Simulation summary

Calculations on antiferroelectric potassium cyanide with B3LYP (remark: in the model cell's axes, which needn't be the real crystal's) yield an elastic tensor component C11 of 25.8 GPa, an elastic tensor component C12 of 4.5 GPa, an elastic tensor component C13 of 15.8 GPa, an elastic tensor component C33 of 36.7 GPa, an elastic tensor component C44 of 1.3 GPa and an elastic tensor component C66 of 5.2 GPa.
Calculations on monoclinic tetraboron carbide (Cm, No. 8) with revPBE (remark: in the model cell's axes, which needn't be the real crystal's) yield an elastic tensor component C11 of 488 GPa, an elastic tensor component C12 of 94.2 GPa, an elastic tensor component C13 of 88.1 GPa, an elastic tensor component C33 of 537 GPa, an elastic tensor component C44 of 199 GPa and an elastic tensor component C66 of 182 GPa.
Calculations on cubic triiron silicide (Fm-3m, No. 225) with HSE06 (remark: in the listed cell's axes, as a mean over any domains of the calculated R-3m structure) yield an elastic tensor component C11 of 178 GPa, an elastic tensor component C12 of 105 GPa, an elastic tensor component C13 of 105 GPa, an elastic tensor component C33 of 178 GPa, an elastic tensor component C44 of 132 GPa and an elastic tensor component C66 of 132 GPa. Measurements on Fe3Si (Fm-3m) find a C11 of 232 GPa (single crystal, 293 K, ultrasonic), a C12 of 156 GPa (single crystal, 293 K, ultrasonic) and a C44 of 135 GPa (single crystal, 293 K, ultrasonic).
With optB86b-vdW, we obtain for cubic silicon hexaboride (Pm-3m, No. 221) (remark: from a calculation that gave no moduli) an elastic tensor component C11 of 403 GPa, an elastic tensor component C12 of 23.9 GPa, an elastic tensor component C13 of 23.9 GPa, an elastic tensor component C33 of 403 GPa, an elastic tensor component C44 of -9.2 GPa and an elastic tensor component C66 of -9.2 GPa.
With PBE, we obtain for β-gallium monosulfide (P63/mmc, No. 194) (remark: from a calculation that gave no moduli) an elastic tensor component C11 of 92.2 GPa, an elastic tensor component C12 of 21.5 GPa, an elastic tensor component C13 of 0.8 GPa, an elastic tensor component C33 of 2.1 GPa, an elastic tensor component C44 of 0.3 GPa and an elastic tensor component C66 of 35.4 GPa. As measured, GaS (P63/mmc) has a C11 of 122 GPa (Brillouin scattering by Polian et al.), a C12 of 33 GPa (295 K, ultrasound), a C13 of 15 GPa (β, single crystal, Brillouin scattering), a C33 of 38 GPa (Brillouin scattering by Polian et al.), a C44 of 13.3 GPa (β, neutron scattering) and a C66 of 44.3 GPa (Brillouin scattering by Polian et al.).
Calculations on Mg7Si4O14(OH)2 (C2) with revPBE+D3 (remark: in the model cell's axes, which needn't be the real crystal's) yield an elastic tensor component C11 of 253 GPa, an elastic tensor component C12 of 64.9 GPa, an elastic tensor component C13 of 86.6 GPa, an elastic tensor component C33 of 274 GPa, an elastic tensor component C44 of 88.6 GPa and an elastic tensor component C66 of 81.8 GPa.
Calculations on bcc caesium with PBE (remark: from a calculation that gave no moduli) yield an elastic tensor component C11 of 2.1 GPa, an elastic tensor component C12 of 1.9 GPa, an elastic tensor component C13 of 1.9 GPa, an elastic tensor component C33 of 2.1 GPa, an elastic tensor component C44 of 1.4 GPa and an elastic tensor component C66 of 1.4 GPa. As measured, it has a C11 of 2.47 GPa (bcc, single crystal, 78 K), a C12 of 2.1 GPa (bcc, 298 K) and a C44 of 1.48 GPa (bcc, single crystal, 78 K).
Calculations on barringerite (diiron phosphide) with PBE+U (remark: in the listed cell's axes, as a mean over any domains of the calculated Amm2 structure) yield an elastic tensor component C11 of 156 GPa, an elastic tensor component C12 of 37.9 GPa, an elastic tensor component C13 of 48.9 GPa, an elastic tensor component C33 of 135 GPa, an elastic tensor component C44 of 51.5 GPa and an elastic tensor component C66 of 59.2 GPa.